Calculated properties

PET-OMat-S (machine-learned potential) run on rocksalt AgCl (remark: without LO-TO splitting) finished: maximum zone-center phonon frequency (no LO-TO splitting) = 95 cm^-1; vs experimental value: highest zone-centre phonon = 105 cm⁻¹ (290 K, far-infrared reflection)
DFT (LDA) run on wurtzite AlN [P63mc] (remark: without LO-TO splitting) finished: maximum zone-center phonon frequency (no LO-TO splitting) = 731 cm^-1; vs experimental value: AlN (F-43m): highest zone-centre phonon = 646 cm⁻¹ (film, infrared spectroscopic ellipsometry)
GFN1-xTB (tight binding) run on In5ScN6 [Pmm2] (remark: without LO-TO splitting) finished: maximum zone-center phonon frequency (no LO-TO splitting) = 613 cm^-1
DFT-PBE run on Al2SeS, 2D form, on the lattice of Ga2SeS (remark: without LO-TO splitting) finished: maximum zone-center phonon frequency (no LO-TO splitting) = 458 cm^-1
PET-OMat-S (machine-learned potential) run on W2C [Pbcn], -1.6% uniaxial strain along [001] (remark: without LO-TO splitting) finished: maximum zone-center phonon frequency (no LO-TO splitting) = 720 cm^-1
PET-OMat-S (machine-learned potential) run on Y3Sc4InN8 [Pmmm] (remark: without LO-TO splitting) finished: maximum zone-center phonon frequency (no LO-TO splitting) = 634 cm^-1
SevenNet-l3i5+D3(BJ) (machine-learned potential) run on WMoS2Se2 [P-6m2], at 6 GPa (remark: without LO-TO splitting) finished: maximum zone-center phonon frequency (no LO-TO splitting) = 448 cm^-1
DFT-PBEsol run on Si2GeN4 [P21/m], -1% uniaxial strain along [010] (remark: without LO-TO splitting) finished: maximum zone-center phonon frequency (no LO-TO splitting) = 1016 cm^-1
DFT-PBE run on SiGe [Pmma], +3.6% shear strain between [010] and [100] (remark: without LO-TO splitting) finished: maximum zone-center phonon frequency (no LO-TO splitting) = 467 cm^-1; vs experimental value: Si0.5Ge0.5 (diamond-type random alloy, Fd-3m): highest zone-centre phonon = 490 cm⁻¹ (film, 300 K, Raman scattering)
SevenNet-l3i5 (machine-learned potential) run on CuZn3O4 [Cm] (remark: without LO-TO splitting) finished: maximum zone-center phonon frequency (no LO-TO splitting) = 510 cm^-1
SevenNet-l3i5 (machine-learned potential) run on SnSi5 [P3m1] (remark: without LO-TO splitting) finished: maximum zone-center phonon frequency (no LO-TO splitting) = 422 cm^-1
SevenNet-l3i5 (machine-learned potential) run on CuPt-ordered GaAlAs2 [R3m], -1.5% uniaxial strain along [0001] (remark: without LO-TO splitting) finished: maximum zone-center phonon frequency (no LO-TO splitting) = 338 cm^-1